Calculated properties

W2Te3 (P-1, no. 2); r²SCAN+rVV10; atomic volume 26.6 Å³/atom
Sr3SiO5 (P4/ncc); DFT (r2SCAN); atomic volume 14.5 Å³/atom; vs measured: volume 14.45 Å³/atom (diffraction)
TaPmBr8 (P-1, no. 2); r²SCAN+rVV10; atomic volume 37.6 Å³/atom
Cu3CaO4 (P4/mmm, no. 123); r²SCAN+U; atomic volume 12.0 Å³/atom
Ga2Fe9Mg (P-3m1, no. 164); DFT (r2SCAN); atomic volume 12.4 Å³/atom
Mn3Ge7 (Im-3m, no. 229); DFT (r2SCAN); atomic volume 15.8 Å³/atom
Pd2NbYSe5 (P4/mmm, no. 123); r²SCAN+rVV10; atomic volume 20.0 Å³/atom
WNiCu2S6 (P2_1, no. 4); r²SCAN+rVV10; atomic volume 19.2 Å³/atom
Ag2TiWO6 (P-1), no spin; DFT (r2SCAN); atomic volume 13.7 Å³/atom
NiMn5Si6 (P3, no. 143); DFT (r2SCAN); atomic volume 11.6 Å³/atom
CoZn3O4 (Pmc2_1, no. 26); r²SCAN+U; atomic volume 11.8 Å³/atom
Fe5Pd (P-3m1); DFT (r2SCAN); atomic volume 12.5 Å³/atom
RuCu5O4 (C2/m, no. 12); DFT (r2SCAN); atomic volume 11.6 Å³/atom
RhCu2SrN3 (Pm, no. 6); DFT (r2SCAN); atomic volume 17.6 Å³/atom
Cu2Rb3O5 (Cmcm, no. 63); r²SCAN+U; atomic volume 21.6 Å³/atom
Mo2BaO7 (Cc, no. 9); DFT (r2SCAN); atomic volume 14.5 Å³/atom
hematite (Fe2O3); DFT (r2SCAN); atomic volume 10.0 Å³/atom; vs measured: volume 10.06 Å³/atom (diffraction)
MgZn12Sc11O12 (P-1), no spin; DFT (r2SCAN); atomic volume 14.0 Å³/atom
FeMnGe (P-3m1, no. 164); DFT (r2SCAN); atomic volume 13.1 Å³/atom
Sr2ReO4 (I4/mmm); hybrid DFT (HSE06); atomic volume 14.0 Å³/atom
Ti15Li13C135 (Cmmm, no. 65); DFT (r2SCAN); atomic volume 9.3 Å³/atom
MgV2Pd2 (I4/mmm); DFT (PBEsol); atomic volume 14.6 Å³/atom
Sn2MgY3 (Pmc2_1, no. 26); DFT (r2SCAN); atomic volume 27.5 Å³/atom
Zn2CuCoMgAs3 (Pmm2, no. 25); r²SCAN+rVV10; atomic volume 17.4 Å³/atom